Compound & Symmetry & Case & Functional & Remark & Result & experimental value \\
\hline
Re$_{2}$C & P6$_{3}$/mmc & - & revPBE+D3 & - & volume 11.4 Å³/atom & - \\
Pd$_{3}$P$_{2}$S$_{8}$ & P$\bar{3}$m1 & - & BLYP & it relaxed far from the starting structure & calculated least direct gap 1.75 eV & - \\
LiAlO$_{2}$ & P4$_{1}$2$_{1}$2 & - & vdW-DF2 & - & volume 10.9 Å³/atom & volume = 10.43 Å³/atom (345 K, diffraction) \\
α-Rh$_{2}$O$_{3}$ & - & - & r2SCAN+D4 & - & volume 10.5 Å³/atom & - \\
tetragonal CsO2 & I4/mmm & - & vdW-DF3-opt2 & - & magnetic moment 0.33 μB/atom & - \\
IrS$_{2}$ & Pnma & r2SCAN-optimized structure & B3LYP & - & calculated band gap 1.56 eV & optical gap = 0.9 eV (orthorhombic, polycrystal, p-type) \\
rock-salt TiN & - & - & vdW-DF3-opt2 & - & volume 9.4 Å³/atom & volume = 9.51 Å³/atom (diffraction) \\
CsHoZnTe$_{3}$ & Cmcm & geometry from r2SCAN plus rVV10 nonlocal correlation & B3LYP & 4f levels left out & calculated least direct gap 2.50 eV & band gap = 2.12 eV (orthorhombic, approximate) \\
wurtzite CuH & - & - & hybrid DFT (HSE06) & - & isotropic shear modulus 38.4 GPa; isotropic Young's modulus 102 GPa; isotropic Poisson's ratio 0.335; elastic constant C11 153 GPa; elastic constant C12 79.5 GPa; elastic constant C13 77.2 GPa & - \\
Li$_{2}$GeO$_{3}$ & Cmc2$_{1}$ & - & DFT (r2SCAN) & without LO-TO splitting & highest zone-center phonon 810 cm-1 & - \\
B2 IrAl & Pm$\bar{3}$m & - & DFT (r2SCAN) & - & formation energy -1.03 eV/atom & formation enthalpy = -185 kJ/mol (give or take 0.018, by direct synthesis calorimetry) \\
RbCu$_{2}$VS$_{4}$ & Ama2 & r2SCAN-optimized structure & GLLB-SC & - & calculated least direct gap 2.03 eV & band gap = 1.45 eV (optical measurement) \\
melilite-type Sr$_{2}$CdGe$_{2}$OS$_{6}$ & - & - & hybrid DFT (HSE06) & - & calculated band gap 3.59 eV & band gap = 3.62 eV (tetragonal) \\
monoclinic TlGaSe$_{2}$ & - & - & DFT (r2SCAN) & - & formation energy -0.69 eV/atom & - \\
CsGeB$_{3}$O$_{7}$ & Pna2$_{1}$ & - & rev-vdW-DF2 & - & formation energy -2.34 eV/atom & - \\
MgCu2-type ZrFe$_{2}$ & - & - & revPBE+D3 & - & magnetic moment 0.99 μB/atom & net moment = 1.05 μB/atom (at 4.2 K) \\
filled skutterudite CeP$_{12}$Ru$_4$ & - & - & rev-vdW-DF2 & - & volume 15.5 Å³/atom & - \\
CrOCl & Pmmn & - & DFT-LDA & - & formation energy -1.72 eV/atom & formation enthalpy = -566.47 kJ/mol (298 K) \\
brown phase BaNd$_{2}$CuO$_{5}$ & - & - & DFT-LDA & 4f levels left out & calculated least direct gap 0.74 eV & - \\
Cr$_{2}$(SO$_{4}$)$_{3}$ & R$\bar{3}$ & - & r2SCAN+D3 & D3 may have made this false & volume 12.5 Å³/atom & volume = 12.30 Å³/atom (diffraction) \\
PrRu4P12 & Im-3 & - & vdW-DF2 & - & isotropic shear modulus 86.6 GPa; isotropic Young's modulus 210 GPa; isotropic Poisson's ratio 0.213; elastic constant C11 234 GPa; elastic constant C12 66.4 GPa; elastic constant C13 66.4 GPa & - \\
Cu$_{3}$PS$_{4}$ & Pmn2$_{1}$ & - & r2SCAN+D4 & - & lattice constant a 7.183 Å; lattice constant b 6.261 Å; lattice constant c 6.014 Å & a = 7.289, b = 6.334, c = 6.083 Å (single crystal, 296 K, single-crystal XRD, on the paper's own axes) \\
zinc-blende ZnS & F-43m & - & r2SCAN+rVV10 & - & isotropic shear modulus 35.3 GPa; isotropic Young's modulus 92.6 GPa; isotropic Poisson's ratio 0.310; elastic constant C11 110 GPa; elastic constant C12 67.3 GPa; elastic constant C13 67.3 GPa & shear modulus = 31.5 GPa (sphalerite, 298 K), Young's modulus = 74.5 GPa (Cleartran grade), Poisson's ratio = 0.29 (sphalerite, CVD material), C11 = 103.2 GPa (zincblende, 293 K, resonance method), C12 = 64.6 GPa (sphalerite, single crystal, 298 K) \\
CsErZnSe$_{3}$ & Cmcm & - & vdW-DF-cx & - & formation energy -1.44 eV/atom & - \\